NaGeSbO5 (C2/c, No. 15) by G₀W₀@r2SCAN, before the exciton -> one-shot GW bandgap before subtracting the exciton binding energy 5.00 eV
Pt5InSi (P4/mmm, No. 123) by DFT-r2SCAN -> ΔEf -0.60 eV per atom
V36Rh17AlC18 (P-6m2, No. 187) by DFT-r2SCAN -> atomic volume 11.4 Å^3/atom
AgHgS (C2/m, No. 12) by DFT-HSE06 -> net spin moment 0.00 Bohr magnetons per atom
(10-11) Pd3CuGa4 surface (R3, No. 146) by learned potential, on a structure that it relaxed and DFT didn't -> E_ads of CO (MLIP energy and geometry, no DFT relaxation) -0.86 eV
LaScCu4 (P6/mmm), (10-13) surface by r2SCAN+rVV10 -> workfunction 3.43 eV
ZrCl4 (Pca2_1, No. 29) by r2SCAN+rVV10 -> ΔEf -2.16 eV per atom [measured: ZrCl4 (monoclinic, P2/c): formation enthalpy = -979.8 kJ/mol (298 K)]
Mg3Pd4In2 (R-3m, No. 166) by r2SCAN+rVV10 -> mass density 7.58 g cm⁻³, E_coh per atom 3.78 eV per atom, Fermi-level density of states 0.268 per eV per atom
Ni2Co(PO4)2 (P2_1, No. 4), element: Ni by PBEsol+U+V -> average linear-response Hubbard U 7.85 eV, mean extended Hubbard parameter V for metal–ligand pairs (linear response) 0.84 eV, d-state share of the valence band edge calculated with PBEsol+U+V 11 %
NaCl-type CeN by DFT-r2SCAN -> ΔEf -1.70 eV per atom [measured: formation enthalpy = -78.2 kcal/mol (298 K)]
GeSi7 (P-43m, No. 215) by optB86b-vdW -> ΔEf 0.01 eV per atom
CrSi17N24 (Pm, No. 6) by DFT-r2SCAN -> atomic volume 10.5 Å^3/atom
DyTh2 (P-3m1, No. 164), H at an interstitial site by DFT-r2SCAN (remark: 4f moments left out) -> E_bind (single H interstitial) 0.84 eV, change in cell volume induced by one extra hydrogen atom 7.4 Å³, difference in total cell magnetic moment (with minus without one interstitial H atom) 0.00 Bohr magnetons
(0 0 1) Lu2CoAl4Si2 surface (I4/mmm, No. 139), ISPIN = 1 by DFT-r2SCAN -> surface formation energy 1.19 J/m^2
Hf15RhC8N8 (P1), (001) surface by DFT-r2SCAN -> surface formation energy 2.03 J/m^2
InAlN2 (Pna21) by G₀W₀@r2SCAN -> calculated Eg^QP (G₀W₀) 3.11 eV [measured: Al0.5In0.5N (alloy, wurtzite, P63mc): optical gap = 2.56 eV (film, sputtered on sapphire, degenerate n-type 10^20-10^21 cm-3, Burstein-Moss shifted)]
Cu2Ge3O8 (C2/m, No. 12) by DFT-r2SCAN -> ΔEf -1.42 eV per atom
LiCa3RuO6 (R-3c, No. 167) by DFT-r2SCAN -> atomic volume 11.9 Å^3/atom
(1 0 0) GeTe2 surface (I-42d, No. 122) by DFT-r2SCAN (remark: on (100), next to Ge and Te) -> kinetic barrier to dissociative adsorption of H2 gas with the r2SCAN meta-GGA 1.166 eV
Cu3Se2S (Imm2, No. 44) by r2SCAN+rVV10 -> ΔEf -0.21 eV per atom
(1 1 -3) Sr3Ta2O8 surface (C2/c, No. 15) by DFT-r2SCAN -> surface formation energy 0.66 J/m^2
(0001) Ca2(CN2)F2 surface (P-3m1, No. 164) by DFT-r2SCAN -> IP 5.72 eV
(10-14) RbNdS2 surface (R-3m, No. 166) by r2SCAN+rVV10 (remark: 4f levels left out) -> χ (semilocal DFT) 2.44 eV, semilocal ionization energy 4.97 eV
(11-20) Fe3Co4Ge2 surface (P-3m1, No. 164) by DFT-r2SCAN -> surface formation energy 1.98 J/m^2
BaSr(O2)2 (C2/m, No. 12) by G₀W₀@r2SCAN -> calculated Eg^QP (G₀W₀) 5.77 eV
Ba2AgScO4 (P4/mmm, No. 123) by DFT-HSE06 -> calculated band gap Eg 3.16 eV
Ba5(BO3)3F (Pnma) by DFT-r2SCAN -> atomic volume 16.2 Å^3/atom [measured: volume = 16.12 Å³/atom (293 K, diffraction)]
Nd3Ir (Pnma, No. 62) by r2SCAN+rVV10 -> ΔEf -0.48 eV per atom
PbHfO3 (I4/m), (130) surface by DFT-r2SCAN -> surface formation energy 0.41 J/m^2
LiMnI3 (C2/m) by DFT-HSE06 -> calculated minimum direct band gap 4.22 eV
MoCoB (Pnma, No. 62) by r2SCAN+rVV10 -> bulk modulus 334 GPa
ZnGeTeO6 (P-31c) by DFT-HSE06 -> calculated band gap Eg 2.26 eV